Task: estimate the DFT-r2SCAN result for Hf2Zr2O (#12).
Answer: net moment 0.00 μB per atom

Q: What does DFT-r2SCAN give for the (110) CoAl6 surface (#63) (spin-restricted)?
A: The work function is 4.38 eV.

Task: estimate the Boltzmann equation in r2SCAN, with Mg's mass set to 112.4 result for ordered Mg0.2Cd0.8O (#82) (temperature: 300, mass of: Mg, mass: 112.4).
Answer: share of the lattice thermal conductivity that is tunnelling between modes at 300 K by the Boltzmann equation in r2SCAN, with one element's mass changed 1.71 %, share of the heat-carrying phonons' scattering that is by four-phonon collisions at 300 K by the Boltzmann equation in r2SCAN, with one element's mass changed 13.4 %, free path beyond which half of the heat is carried at 300 K by the Boltzmann equation in r2SCAN, with one element's mass changed 63.8 nm, lattice thermal conductivity along a at 300 K by the Boltzmann equation in r2SCAN, with one element's mass changed 10.44 W/(m K), lattice thermal conductivity along b at 300 K by the Boltzmann equation in r2SCAN, with one element's mass changed 10.44 W/(m K) and lattice thermal conductivity along c at 300 K by the Boltzmann equation in r2SCAN, with one element's mass changed 8.78 W/(m K)

Q: What does HSE06 with spin-orbit coupling give for Bi2Te2Se (#166)?
A: The inversion energy by HSE06 (negative if inverted) is -0.69 eV, the band gap by HSE06 with spin-orbit coupling is 0.36 eV and the topological band gap by HSE06 is 0.36 eV.

Q: What does DFT-r2SCAN give for ScIn3S6 (R3)?
A: The electronic permittivity is 7.75, the lowest optical vibration is 72 cm⁻¹, the highest vibration at Γ, with the longitudinal shift is 360 cm⁻¹, the largest principal refractive index is 2.79 and the mean Born charge of In is 3.88 e.

Task: estimate the optB86b-vdW result for ZrCl (R-3m).
Answer: net moment 0.00 μB per atom

Task: estimate the Boltzmann equation in r2SCAN result for ordered Hf0.875Zr0.125O2 (#1).
Answer: share of the lattice thermal conductivity that is tunnelling between modes at 300 K by the Boltzmann equation in r2SCAN 6.85 %, ratio of the best direction's lattice thermal conductivity to the worst's at 300 K by the Boltzmann equation in r2SCAN 1.22, lattice thermal conductivity in its worst direction at 300 K by the Boltzmann equation in r2SCAN 8.24 W/(m K), mean width of the phonons, as a share of their frequency, at 300 K by the Boltzmann equation in r2SCAN 1.73 % and mean lattice thermal conductivity in r2SCAN at 300 K 9.13 W/(m K)

Q: What does G₀W₀@r2SCAN, with spin-orbit coupling where it matters, at 300 K give for Pb3TiO5 (#4)?
A: The density-of-states mass of the electrons by G0W0 is 1.89 mₑ.

Q: What does DFT-r2SCAN give for LiPd (#187)?
A: The density is 6.86 g/cm³, the energy above competing phases is -47 meV/atom, the cohesive energy is 3.25 eV/atom and the states at Fermi level is 0.27 per eV per atom.

Q: What does DFT-r2SCAN give for CaRuRhSi2 (I-4m2)?
A: The net moment is 0.00 μB per atom.

Task: estimate the r2SCAN+rVV10 result for scheelite-type BiAsO4.
Answer: density 7.68 g/cm³, energy above competing phases -148 meV/atom and cohesive energy 4.34 eV/atom
Experimentally, it has a density of 7.64 g/cm³ (tetrarooseveltite, scheelite type, from X-ray cell).

Q: What does DFT-r2SCAN give for MgHf4N5 (#87)?
A: The shear modulus is 183 GPa and the Young's modulus is 444 GPa.

Q: What does DFT-r2SCAN give for GaAl2P3 (#9)?
A: The lattice thermal conductivity along a at 300 K by the Boltzmann equation in r2SCAN is 38.39 W/(m K), the lattice thermal conductivity along b at 300 K by the Boltzmann equation in r2SCAN is 35.36 W/(m K), the lattice thermal conductivity along c at 300 K by the Boltzmann equation in r2SCAN is 39.93 W/(m K), the free path beyond which half of the heat is carried at 300 K by the Boltzmann equation in r2SCAN is 364.0 nm, the mean lattice thermal conductivity with one isotope of each element at 300 K by the Boltzmann equation in r2SCAN is 38.65 W/(m K) and the share of the heat-carrying phonons' scattering that is by four-phonon collisions at 300 K by the Boltzmann equation in r2SCAN is 4.9 %.

Task: estimate the r2SCAN+rVV10 result for SrCaMg (#129).
Answer: net moment 0.00 μB per atom

Q: What does DFT-r2SCAN give for MgZn3Te4 (I-42m)?
A: The lattice thermal conductivity along a at 300 K by the Boltzmann equation in r2SCAN is 12.74 W/(m K), the lattice thermal conductivity along b at 300 K by the Boltzmann equation in r2SCAN is 12.74 W/(m K), the lattice thermal conductivity along c at 300 K by the Boltzmann equation in r2SCAN is 12.01 W/(m K), the free path beyond which half of the heat is carried at 300 K by the Boltzmann equation in r2SCAN is 405.0 nm, the mean lattice thermal conductivity with one isotope of each element at 300 K by the Boltzmann equation in r2SCAN is 12.85 W/(m K) and the share of the heat-carrying phonons' scattering that is by four-phonon collisions at 300 K by the Boltzmann equation in r2SCAN is 19.0 %.

Task: estimate the DFT-HSE06 result for CuGaSeS (#25) (temperature: 300).
Answer: lattice thermal conductivity in its best direction at 300 K by the Boltzmann equation in HSE06 10.21 W/(m K), mean lattice thermal conductivity with one isotope of each element at 300 K by the Boltzmann equation in HSE06 8.92 W/(m K), share of the heat-carrying phonons' scattering that is by four-phonon collisions at 300 K by the Boltzmann equation in HSE06 14.0 %, free path beyond which half of the heat is carried at 300 K by the Boltzmann equation in HSE06 140.8 nm, lattice thermal conductivity along a at 300 K by the Boltzmann equation in HSE06 8.98 W/(m K) and lattice thermal conductivity along b at 300 K by the Boltzmann equation in HSE06 10.21 W/(m K)

Q: What does HSE06 with spin-orbit coupling give for Zn(N3)2 (C2)?
A: The excess of the least direct gap over the band gap by HSE06 with spin-orbit coupling is 0.01 eV and the narrowing of HSE06's band gap by spin-orbit coupling is 0.00 eV.

Q: What does DFT-r2SCAN give for Sc2MgSi2 (P4/mbm)?
A: The product of λ and the phonons' mean square energy in r2SCAN, with any correction for spin-orbit coupling is 176 meV² and the logarithmic mean energy of the phonons that couple is 26.3 meV.

Task: estimate the HSEsol result for MgCdSn2P4 (#82).
Answer: electronic permittivity 8.75, lowest optical vibration at Γ 73 cm⁻¹ and highest vibration at Γ, with the longitudinal shift 382 cm⁻¹

Task: estimate the Meep, on r2SCAN with the gap of HSE06 result for Ba3Mo2O9 (#167).
Answer: efficiency of a flat lens's zone at 633 nm 35.7 %

Task: estimate the DFT-PBEsol result for YScZn (#129).
Answer: density 4.91 g/cm³, energy above competing phases 42 meV/atom and states at Fermi level 1.14 per eV per atom

Task: estimate the r2SCAN+rVV10 result for SrGa2As2 (#14).
Answer: energy of formation -0.76 eV per atom

Q: What does PBE0 give for BaSr4O5 (C2/m)?
A: The computed least direct gap is 5.18 eV, the density is 5.26 g/cm³ and the energy above competing phases is 16 meV/atom.

Q: What does DFT-r2SCAN give for Ta (#229)?
A: The bulk modulus is 203 GPa.
Experimentally, it has a bulk modulus of 196.3 GPa (bcc, polycrystal, 298 K).

Task: estimate the the Bethe-Salpeter equation for an X-ray absorption spectrum (on r2SCAN's bands) result for K3BAs2 (#15).
Answer: cross-section at the first peak of the B K edge by the Bethe-Salpeter equation 10.6 Mb

Q: What does strained cells' stresses (r2SCAN) give for CaBi4O9 (P2/c)?
A: The longitudinal modulus, as AMSET was given it is 138 GPa.

Q: What does HSE06, with r2SCAN's spin-orbit correction give for SnS2 (#166)?
A: The computed band gap in the photodiode is 2.27 eV.

Task: estimate the DFT-r2SCAN result for CoZnGa (#47).
Answer: energy of formation -0.14 eV per atom

Q: What does DFT-r2SCAN give for Ni3As2 (#72)?
A: The London penetration depth without defects in r2SCAN, with any correction for spin-orbit coupling is 56 nm, the coherence length without defects in r2SCAN, with any correction for spin-orbit coupling is 2215 nm, the product of λ and the phonons' mean square energy in r2SCAN, with any correction for spin-orbit coupling is 145 meV² and the logarithmic mean energy of the phonons that couple is 17.0 meV.

Q: What does DFT-r2SCAN give for Cu3AsSe2S2 (#31)?
A: The energy of formation is -0.22 eV per atom.

Task: estimate the DFT-HSE06 result for Nb2O5 (#5).
Answer: lattice thermal conductivity in its best direction at 300 K by the Boltzmann equation in HSE06 4.30 W/(m K)

Q: What does DFT-r2SCAN give for CaCr2O4 (#62)?
A: The volume is 10.2 Å³ per atom.
Measurements on it find a volume of 10.23 Å³/atom (diffraction).